Calculated properties

V2O5 (space group C2/m) / r²SCAN+D4 / magnetic moment: 0.00 μB/atom
Cs₈TaMo₃O₁₆ (space group P1̄) / r²SCAN+U / volume: 23.6 Å³/atom
Zr₄Ta₄C₇ (space group I4/mmm) / r2SCAN meta-GGA / formation energy: -0.80 eV/atom
Sr₅Ta₆O₂₀ (space group P1̄) / r2SCAN meta-GGA / volume: 13.9 Å³/atom
sodium metabismuthate (space group Pnma) / HSE06 hybrid DFT / calculated least direct gap: 1.48 eV
IrGe₄As₃ (space group P1), (1̄11) facet / r²SCAN+rVV10 (remark: may be polar) / surface energy: 1.21 J/m2
Be3ScN3 (space group P63/mmc) / r²SCANh / calculated least direct gap: 3.50 eV / density: 3.35 g/cm³ / energy above competing phases: 90 meV/atom
In₂CrTe₄ (space group C2) / r2SCAN meta-GGA / density: 5.42 g/cm³ / energy above competing phases: 100 meV/atom / cohesive energy: 2.85 eV/atom
rock-salt ZrS (space group Fm-3m) / r2SCAN meta-GGA / density: 5.74 g/cm³ / cohesive energy: 5.88 eV/atom / states at Fermi level: 0.658 per eV per atom
Mg₂InN (space group P6₃/mmc) / r2SCAN meta-GGA / volume: 17.0 Å³/atom
HfSnN2 (space group R3m) / HSE06 hybrid DFT / calculated band gap: 1.59 eV
PbHf₂O₆ (space group P4₂/mnm) / r²SCAN+rVV10 / formation energy: -2.87 eV/atom
silicon(IV) selenide (space group I4̄2d) / HSE06 hybrid DFT / calculated band gap: 3.78 eV [expt.: SiSe2 (phase not stated): band gap 2.4 eV]
CaHf2GeO7 (space group Cmcm) / r2SCAN meta-GGA / density: 7.75 g/cm³ / energy above competing phases: -12 meV/atom / cohesive energy: 6.74 eV/atom
HfTiO4 (space group P2/c) / r2SCAN meta-GGA / formation energy: -3.55 eV/atom [expt.: HfTiO4 (orthorhombic alpha-PbO2 type, disordered, Pbcn): formation enthalpy -3.513 eV/atom (powder, 298 K, oxide-melt solution calorimetry with tabulated oxide enthalpies)]
MoTe₂O₇ (space group P2₁/c) / HSE06 hybrid DFT / calculated band gap: 3.98 eV
MgTiTa₂Mo₂O₁₂ (space group Cmmm), (010) facet / r²SCAN+rVV10 / work function: 4.35 eV
PdNb₇S₁₆ (space group Pmma), (100) facet / r²SCAN+rVV10 / work function: 6.01 eV
TiCd2 (space group P-3m1) / DFT (PBEsol) / shear modulus: 18 GPa / Young's modulus: 49 GPa
Cs₃ScBr₆ (space group R3̄c) / r²SCAN+rVV10 / shear modulus: 5 GPa / Young's modulus: 13 GPa
Sr₃SiN₃ (space group R3̄) / G₀W₀@r²SCAN (with r²SCAN's spin-orbit coupling added) / calculated least direct gap by G0W0 with spin-orbit coupling: 0.65 eV / calculated excess of the least direct gap over the band gap by G0W0 with spin-orbit coupling: 0.07 eV
Hf2V2WO12 (space group Pbcn) / r2SCAN meta-GGA / shear modulus: 30 GPa / Young's modulus: 75 GPa
Ta3W2Ni4 (space group P4/mmm) / r2SCAN meta-GGA / magnetic moment: 0.00 μB/atom
Cs₂Ga₂O(BO₃)₂ (space group P3̄1c) / r2SCAN meta-GGA / elongation of the equilibrium shape: 1 / flatness of the equilibrium shape: 2.6 / share of the equilibrium shape on its main form of face: 58 % / mean surface energy of the equilibrium shape: 0.56 J/m² / formation energy of a 5 nm particle: -2.203 eV per atom / sphericity of the equilibrium shape: 0.75